When GaB2NAs2 [P3m1] (at 6 GPa) is calculated with PET-OMat-S (machine-learned potential), the volume is 12.9 Å^3/atom.
When tetragonal NiRu2W [P4/mmm, No. 123] is calculated with MACE-MPA-0 (machine-learned potential), the volume is 13.5 Å^3/atom.
We ran DFT (PBEsol) on monoclinic In4RbSe4Tl3 [Cm, No. 8] and found that its volume is 30.5 Å^3/atom.
We ran MS1 on tetragonal BeCd3N2O [P4/mmm, No. 123] and found that its volume is 13.3 Å^3/atom.
When monoclinic Au2BaSe2SnTe2 [C2, No. 5] is calculated with HSE06 hybrid DFT, the volume is 33.1 Å^3/atom.
When tetragonal AlCu3 [P4/mmm, No. 123] is calculated with rSCAN, the volume is 12.1 Å^3/atom.
We ran DFT (PBEsol) on cubic Cr4GaPtS8 [F-43m, No. 216] and found that its volume is 17.0 Å^3/atom.
When L12 GeMn3 (-1.2% uniaxial strain along [001]) is calculated with CHGNet 0.3.0 (machine-learned potential), the volume is 12.1 Å^3/atom.
We ran DFT (PBEsol) on NaBi2TaO6 [R3] (-1.5% biaxial strain in the (10-10) plane) and found that its volume is 14.0 Å^3/atom.
When orthorhombic Al3Au5 [Cmmm, No. 65] is calculated with r2SCAN meta-GGA, the volume is 16.4 Å^3/atom.
When tetragonal NaMgPO4 (sodium magnesium phosphate) [I-4, No. 82] (at 20 GPa) is calculated with SCAN+rVV10, the volume is 10.8 Å^3/atom. Experiment gives NaMgPO4 (P212121) at ambient pressure a volume of 10.93 Å³/atom (diffraction).
When RbCoSe2 [I-4m2] is calculated with r2SCAN meta-GGA, the volume is 25.2 Å^3/atom.
When orthorhombic B4MoSi [Immm, No. 71] is calculated with HSE06 hybrid DFT, the volume is 8.6 Å^3/atom.
When monoclinic S3SeTe3Y4 [C2, No. 5] is calculated with r2SCAN meta-GGA, the volume is 28.5 Å^3/atom.
We ran DFT (PBEsol) on Y2Si [R-3m] and found that its volume is 28.6 Å^3/atom.
When AuIn3As2Te2 [P-4m2] (at 2 GPa) is calculated with PET-OMat-S (machine-learned potential), the volume is 30.8 Å^3/atom.